Compound	Space group	Case	Functional	Remark	Calculated energy band gap [eV]	experimental value
MgTi$_4$N$_5$	Immm, no. 71	-	HISS	-	0.00	-
Ir$_5$CuAl$_4$	P4/mmm, no. 123	(110)-oriented surface, d$_{slab}$ = 6.3 Å	r2SCAN+rVV10	-	0.00	-
LaSeO$_3$F	P2$_1$/m, no. 11	(010)-oriented surface, d$_{slab}$ = 7.4 Å	DFT-HSE06	doubtful: the cells may differ in a second way, such as a distortion that only some of them made, so their differences needn't come from the stated change	5.86	-
ScInSe$_2$	R3m, no. 160	(11$\bar{2}$0)-oriented surface, d$_{slab}$ = 7.6 Å	r2SCAN+SOC	-	1.04	-
lithium indium disulfide	Pna2$_1$, no. 33	(100)-oriented surface, d$_{slab}$ = 13.8 Å	DFT-r2SCAN	-	2.14	bulk LiInS2 (orthorhombic, Pna21): band gap 3.57 eV (direct)
CrCo5	-	(100) film, about 7 Å thick ({110} on the underlying cubic axes), with Fe for the outermost Co	DFT-PBEsol	doubtful	0.00	-
TiSiO4	P63mc	-	r2SCAN+rVV10	-	4.57	-
SrBiSe$_2$F	P4/nmm, no. 129	free-standing 2D crystal, 2L	rVV10	-	0.44	-
1T-stannic selenide	-	-	HISS	-	1.49	band gap 1.21 eV (1T layered hexagonal (trigonal), 77.6 K, scanning tunneling spectroscopy)
manganese gallium oxide	C2/m, no. 12	-	HISS	not the ground state	3.83	-
BeH2	I-42d	(110) surface, 13.9 Å film	DFT-r2SCAN	-	4.56	-
Sc$_3$CoIn	P6$_3$/mmc, no. 194	(10$\bar{1}$0)-oriented surface, d$_{slab}$ = 11.8 Å	DFT-HSE06	-	0.00	-
V$_5$Cr$_4$Ni	P4/mmm, no. 123	(110)-oriented surface, d$_{slab}$ = 4.1 Å	DFT-PBEsol	-	0.00	-
La2Ag2O5	C2/m	(100) surface, 18.4 Å film	DFT-HSE06	-	0.00	-
TiRu6Si5	Cmmm	(010) surface, 18.7 Å film	DFT-HSE06	-	0.00	-
LiAgMoO$_4$	I$\bar{4}$, no. 82	(100)-oriented surface, d$_{slab}$ = 7.6 Å	DFT-r2SCAN	-	3.18	-
Au$_3$Sb$_2$	R$\bar{3}$m, no. 166	(11$\bar{2}$0)-oriented surface, d$_{slab}$ = 4.0 Å	DFT-HSE06	-	0.00	-
MgPb$_2$S$_3$	P$\bar{3}$m1, no. 164	(11$\bar{2}$0)-oriented surface, d$_{slab}$ = 12.0 Å	DFT-HSE06	doubtful: the cells may differ in a second way, such as a distortion that only some of them made, so their differences needn't come from the stated change	2.23	-
TaW$_3$N$_4$	P$\bar{6}$m2, no. 187	-	DFT (LDA)	-	0.00	-
ordered ZrS$_{1.5}$Se$_{0.5}$	C2/m, no. 12	free-standing 2D crystal, 1L	HSE03	-	1.46	-
SrRuNiO6	P312	(11-20) surface, 7.5 Å film	DFT-PBEsol	doubtful: the gap is so narrow that the bands may be crossed or inverted	0.10	-
Co$_4$PtNi$_8$	C2/m, no. 12	(100)-oriented surface, d$_{slab}$ = 3.9 Å	HSE12s	-	0.00	-
Ti$_3$AgTe$_6$	R$\bar{3}$, no. 148	(11$\bar{2}$0)-oriented surface, d$_{slab}$ = 6.6 Å	DFT-HSE06	-	0.00	-
ordered Sr$_{0.8}$Ca$_{0.2}$O	I4/m, no. 87	(001)-oriented surface, d$_{slab}$ = 10.1 Å	DFT-r2SCAN	-	2.97	-